First-principles data

Formula & Symmetry & Case & Theory & Remark & Highest Γ-point phonon frequency [cm⁻¹] & experiment \\
\hline
hexagonal NaLuO$_{2}$ & P6$_{3}$/mmc, #194 & at 2 GPa & PBEsol & without LO-TO splitting & 514 & - \\
cubic Bi$_{2}$Ir & Fm$\bar{3}$m, #225 & - & optB88-vdW & without LO-TO splitting & 117 & - \\
trigonal ZrV$_{2}$S$_{4}$Se$_{2}$ & P$\bar{3}$m1, #164 & - & rVV10 & without LO-TO splitting & 361 & - \\
hexagonal NaBeAs & P$\bar{6}$m2, #187 & - & r2SCAN & without LO-TO splitting & 587 & - \\
orthorhombic CsRbPdCl$_{4}$ & Pmmm, #47 & - & SevenNet-l3i5 (machine-learned potential) & without LO-TO splitting & 319 & - \\
tetragonal AgCd$_{2}$InS$_{4}$ & I$\bar{4}$2m, #121 & at 6 GPa & PBE0 & without LO-TO splitting & 350 & - \\
Pd2CuAl & Cmmm & - & PET-OMat-S (machine-learned potential) & without LO-TO splitting & 259 & - \\
CaGeN & P4/nmm & +1% uniaxial strain along [001] & r2SCAN & without LO-TO splitting & 733 & - \\
cubic TiVMoCo & F$\bar{4}$3m, #216 & - & PBEsol & without LO-TO splitting & 270 & - \\
hexagonal tungsten disilicide & P6$_{4}$22, #181 & - & PBEsol & without LO-TO splitting & 419 & WSi2 (I4/mmm): highest zone-centre phonon = 450 cm⁻¹ (film, Raman scattering) \\
orthorhombic BeCdZn$_{3}$Se$_{5}$ & Imm2, #44 & - & PBEsol & without LO-TO splitting & 493 & - \\
IrPS & P213 & - & r2SCAN+D3(BJ) & without LO-TO splitting & 482 & - \\
orthorhombic ordered AlP$_{0.75}$As$_{0.25}$ & Amm2, #38 & - & LDA & without LO-TO splitting & 435 & - \\
triclinic HgGaBr$_{4}$ & P$\bar{1}$, #2 & - & rVV10 & without LO-TO splitting & 272 & - \\
trigonal Zr$_{3}$TeSe$_{5}$ & P31m, #157 & on the lattice of Ti3TeSe5 & rVV10 & without LO-TO splitting & 260 & - \\
CaIrO3-type magnesium metasilicate & - & - & HSE06 & without LO-TO splitting & 837 & MgSiO3 (R-3): highest zone-centre phonon = 802 cm⁻¹ (powder, 293 K, Raman spectroscopy) \\